DFT results

IrGa2 in Immm / r2SCAN / V/N 16.9 Å^3/atom; vs experimental value: IrGa2 (Cmcm): volume 15.32 Å³/atom (diffraction)
Sc2In3Ga3N8 in P3m1 / PBEsol / orientationally averaged effective hole mass (harmonic average) 0.404 m0 / Voigt–Reuss–Hill shear modulus 60.94 GPa / VRH Young's modulus 161.3 GPa / C11 239.8 GPa / C12 109.8 GPa